Calculated properties

In the lab, Fe4Bi2O9 (Pbam) shows an ordered moment of 3.73 μB (single crystal, for Fe, 15 K, single-crystal neutron diffraction). We ran DFT-r2SCAN on mullite-type Fe₄Bi₂O₉ and found that its maximum local magnetic moment is 3.82 μB, its magnetization is 0.00 T and its FM stabilisation energy against the most favourable competing order is -284 meV per magnetic atom.
When TiMnSb in P4/nmm is calculated with DFT-r2SCAN, the maximum local magnetic moment is 3.54 μB, the magnetization is 0.00 T, the magnitude of the spin polarization at the Fermi level is 0.00 % and the FM stabilisation energy against the most favourable competing order is -23 meV per magnetic atom.